We ran PET-MAD-S 1.6 (machine-learned potential) on MoSiC2 (P3m1) and found that its shear modulus (Hill average) is 84.26 GPa, its Young's modulus (Hill average) is 223.5 GPa, its elastic constant C11 is 344.9 GPa, its elastic constant C12 is 125.1 GPa, its elastic constant C13 is 135.5 GPa and its elastic constant C33 is 471.8 GPa.
We ran MACE-MPA-0 (machine-learned potential) on GeSi7C7Sn (P3m1) and found that its shear modulus (Hill average) is 85.98 GPa, its Young's modulus (Hill average) is 218.9 GPa, its elastic constant C11 is 305.6 GPa, its elastic constant C12 is 92.13 GPa, its elastic constant C13 is 97.06 GPa and its elastic constant C33 is 263.3 GPa.
We ran PET-OMAD-S (machine-learned potential) on RbCdSb (P4/nmm) and found that its shear modulus (Hill average) is 11.43 GPa, its Young's modulus (Hill average) is 28.90 GPa, its elastic constant C11 is 42.39 GPa, its elastic constant C12 is 9.79 GPa, its elastic constant C13 is 12.89 GPa and its elastic constant C33 is 29.44 GPa.
When AgCu (P4/mmm) is calculated with PET-OMAD-S (machine-learned potential), the shear modulus (Hill average) is 41.90 GPa, the Young's modulus (Hill average) is 113.6 GPa, the elastic constant C11 is 196.8 GPa, the elastic constant C12 is 85.46 GPa, the elastic constant C13 is 118.9 GPa and the elastic constant C33 is 142.9 GPa.
We ran PET-MAD-S 1.6 (machine-learned potential) on Ru₃AuAlB₇ (Pm) and found that its shear modulus (Hill average) is 54.21 GPa and its Young's modulus (Hill average) is 142.2 GPa.
We ran MACE-MPA-0 (machine-learned potential) on MnCu₂In (Fm3̄m) and found that its shear modulus (Hill average) is 37.02 GPa, its Young's modulus (Hill average) is 99.91 GPa, its elastic constant C11 is 127.8 GPa, its elastic constant C12 is 101.8 GPa, its elastic constant C44 is 72.07 GPa and its Poisson's ratio (Hill average) is 0.349.
We ran MACE-MPA-0 (machine-learned potential) on Hf₄TaC₅ (I4/mmm) and found that its shear modulus (Hill average) is 219.6 GPa, its Young's modulus (Hill average) is 531.7 GPa, its elastic constant C11 is 595.1 GPa, its elastic constant C12 is 180.4 GPa, its elastic constant C13 is 145.4 GPa and its elastic constant C33 is 623.8 GPa.
When CsGeClI₂ (Pmmm) is calculated with PET-OMAD-S (machine-learned potential), the shear modulus (Hill average) is 10.47 GPa, the Young's modulus (Hill average) is 26.90 GPa, the Poisson's ratio (Hill average) is 0.284, the longitudinal speed of sound in a polycrystal is 2.758 km/s, the transverse speed of sound in a polycrystal is 1.515 km/s and the elastic Debye temperature is 152.3 K.
We ran PBEsol on wurtzite InP (P6₃mc) and found that its shear modulus (Hill average) is 32.20 GPa, its Young's modulus (Hill average) is 83.40 GPa, its elastic constant C11 is 114.3 GPa, its elastic constant C12 is 49.83 GPa and its elastic constant C13 is 37.46 GPa. In experiments on InP (F-43m), the Young's modulus is 86 GPa. In experiments on InP (zincblende, F-43m), the shear modulus is 36.5 GPa (isotropic polycrystal average).
We ran PBE+D3(BJ) on Cd2AsCl (P3m1) and found that its shear modulus (Hill average) is 6.44 GPa, its Young's modulus (Hill average) is 18.05 GPa, its elastic constant C11 is 56.70 GPa, its elastic constant C12 is 46.27 GPa, its elastic constant C13 is 18.14 GPa and its elastic constant C33 is 30.52 GPa.
When LiBeP (P4/nmm) (lattice parameters set to LiBeAs values) is calculated with PBE+D3(BJ), the shear modulus (Hill average) is 36.54 GPa, the Young's modulus (Hill average) is 86.86 GPa, the elastic constant C11 is 141.2 GPa, the elastic constant C12 is -2.69 GPa and the elastic constant C13 is 13.19 GPa.
When t-Te is calculated with PBEsol (remark: doubtful), the shear modulus (Hill average) is 24.18 GPa, the Young's modulus (Hill average) is 59.68 GPa, the elastic constant C11 is 55.22 GPa, the elastic constant C12 is 13.22 GPa, the elastic constant C13 is 34.33 GPa and the elastic constant C33 is 90.46 GPa. As measured, it has a shear modulus of 15.7 GPa (A8), a Young's modulus of 40 GPa (hexagonal), a C11 of 32.57 GPa (trigonal, single crystal, 298 K), a C12 of 9 GPa (single crystal, 293 K, ultrasonic), a C13 of 25.7 GPa (trigonal, single crystal, 298 K) and a C33 of 72 GPa.